We ran PET-OMat-S (machine-learned potential) on SrAl$_2$Te$_4$ (I422, tetragonal) and found that its elastic constant C44 is 16.43 GPa, its Poisson's ratio (Hill average) is 0.251, its longitudinal speed of sound in a polycrystal is 3.003 km/s, its transverse speed of sound in a polycrystal is 1.731 km/s and its elastic Debye temperature is 176.2 K.
We ran LDA on In$_4$Se$_3$S (P3m1, trigonal) (remark: doubtful: the gap is so narrow that the bands may be crossed or inverted) and found that its calculated smallest direct gap is 0.144 eV.
When CrMoC (P3m1) (on the lattice of HfMoC) is calculated with WC, the density of states within about 0.2 eV of the Fermi level is 0.928 states/eV per atom, the mean Fermi velocity is 2.463 10⁵ m/s, the spin polarisation near the Fermi level is 55.38 % and the largest spin moment on one atom is 1.411 μB.
When MoSSe (P-3m1, trigonal) is calculated with HSEsol, the calculated smallest direct gap is 2.107 eV.
When GeSi4C5 (R3m) is calculated with PET-OMat-S (machine-learned potential), the elastic constant C44 is 150.1 GPa.
We ran GFN1-xTB (tight binding) on B$_3$P$_2$N (Cmc2$_1$, orthorhombic) and found that its bulk modulus is 203 GPa.
We ran PBEsol on Mn$_4$InAlB$_4$ (Cmmm, orthorhombic) (spin-unpolarized) and found that its volume is 10 Å³/atom.
We ran LDA on Li2SiO3 (Cmc21) (-0.8% biaxial strain in the (100) plane) and found that its longest distance from Li to its first shell of neighbours is 2.082 Å and its strain normal to the (100) plane is 0.566 %.
We ran LDA on GaAlPSb (Pmm2, orthorhombic) and found that its volume is 24 Å³/atom.
We ran RPBE on CdMnTi$_2$O$_6$ (R3, rhombohedral) and found that its largest spin moment on one atom is 4.461 μB.
When a two-dimensional (2D) nanosheet of InSe is calculated with HSE06@PBE, the calculated band gap is 2.4 eV.
When NiO (Fm-3m) is calculated with rVV10 (remark: not the ground state), the density of states within about 0.4 eV of the Fermi level is 0.475 states/eV per atom, the spin polarisation near the Fermi level is -5.75 %, the shear modulus (Hill average) is 54.40 GPa, the Young's modulus (Hill average) is 147.7 GPa, the largest spin moment on one atom is 1.494 μB and the Poisson's ratio (Hill average) is 0.357. As measured, it has a shear modulus of 90.8 GPa (at 298 K, from the elastic constants), a Young's modulus of 231.9 GPa (single crystal, 298 K), an ordered moment of 1.77 μB (rocksalt (cubic), antiferromagnetic, for Ni) and a Poisson's ratio of 0.28 (single crystal, 298 K).
When KLaSiS$_4$ (P2$_1$/m, monoclinic) (uniaxial [100] strain of -1.5%, laterally clamped) is calculated with PBEsol, the energy relative to the unstrained cell is 1.020 meV/atom and the uniaxial stress, positive in tension is -0.778 GPa.
When Ti$_7$PdSi$_8$ (Pm, monoclinic) is calculated with PBEsol, the density of states within about 0.4 eV of the Fermi level is 0.572 states/eV per atom.
We ran PBEsol on Al$_3$GaP$_4$ (Cm, monoclinic) (+1.2% [010] uniaxial strain) and found that its lattice constant a is 14.29 Å, its lattice constant b is 3.903 Å, its lattice constant c is 6.645 Å, its density is 2.780 g/cm³, its mean distance to the nearest neighbour is 2.364 Å and its shortest distance from Al to its first shell of neighbours is 2.362 Å.
When Li$_6$O$_2$ClBr (P4/mmm, tetragonal) ((001) in-plane biaxial strain of -2%) is calculated with MACE-MPA-0 (machine-learned potential), the volume is 12 Å³/atom.
When SnGe$_3$S$_4$ (Pm, monoclinic) (uniaxial [100] strain of +1%, laterally clamped) is calculated with LDA (remark: doubtful: so small a gap may close between the k-points), the calculated band gap is 0.0 eV. Measurements on Ge0.75Sn0.25S (Pnma) find a band gap of 1.4 eV (nanostructure, diffuse reflectance).
We ran GW (G₀W₀@LDA) on cubic SrZrO3 (Pm-3m) and found that its calculated band gap is 5.2 eV.
We ran PET-OMat-S (machine-learned potential) on LiAlSn$_2$P$_4$ (I-4, tetragonal) (under an applied pressure of 6 GPa) and found that its volume is 21 Å³/atom.
We ran PBEsol+U on GeSiO$_4$ (F-43m, cubic) (remark: doubtful) and found that its hole mass (harmonic mean over directions) is 1.711 m_e.
We ran r2SCAN on TaSbO$_5$ (Pmma, orthorhombic) (remark: doubtful: it includes the strain energy of another functional's geometry) and found that its formation energy is -2.3 eV/atom.
We ran PBE on rock-salt ScN (Fm-3m) (remark: without LO-TO splitting) and found that its highest zone-center phonon frequency is 283 cm-1. As measured, ScN (Fm-3m) has a highest zone-centre phonon of 340.7 cm⁻¹ (film, spectroscopic ellipsometry).
When TaW$_2$Nb (F-43m, cubic) is calculated with PBE+SOC, the formation energy is 0.0 eV/atom.
We ran PBEsol on tausonite (SrTiO$_3$) ((001) in-plane biaxial strain of +1.5%) and found that its density is 5.044 g/cm³, its mean distance to the nearest neighbour is 2.116 Å, its shortest distance from Sr to its first shell of neighbours is 2.764 Å, its longest distance from Sr to its first shell of neighbours is 2.796 Å and its strain normal to the (001) plane is -0.844 %. As measured, unstrained SrTiO3 (Pm-3m) has a density of 5.12 g/cm³ (293 K).
When a two-dimensional (2D) nanosheet of Pb$_2$SSe (uniaxial Δa/a$_0$ = +4%, with a the shortest lattice vector) is calculated with PBE, the calculated band gap is 1.0 eV.
When Sc2InB2N5 (R-3m) is calculated with PET-OMat-S (machine-learned potential), the formation energy is 0.0 eV/atom.
We ran PBE on Ti$_3$Cr$_3$Al$_2$C$_4$ (P-3m1, trigonal) (lattice fixed to that of Ti$_3$Ta$_3$Al$_2$C$_4$) and found that its net magnetic moment is 0.3 μB/atom.
We ran PBE0 on Ca3AsSb (Pm-3m) (-2.4% uniaxial strain along [110]) and found that its calculated smallest direct gap is 1.584 eV.
We ran PBE on rhombohedral Sb (uniaxial [11-20] strain of +1.5%, laterally clamped) (remark: without LO-TO splitting) and found that its highest zone-center phonon frequency is 143 cm-1. In the lab, unstrained Sb (R-3m) shows a highest zone-centre phonon of 150.8 cm⁻¹ (single crystal, 290 K, femtosecond pump-probe reflectivity).
We ran PBEsol on Ni$_3$Sb$_2$PBr (C2, monoclinic) and found that its volume is 17 Å³/atom.
We ran WC on Hg$_3$Ag$_3$P$_2$ (Pmmm, orthorhombic) and found that its density of states within about 0.2 eV of the Fermi level is 0.381 states/eV per atom.
We ran PET-OMat-S (machine-learned potential) on IrMoO4 (Cmmm) (at 15 GPa) (remark: not the ground state) and found that its volume is 11 Å³/atom.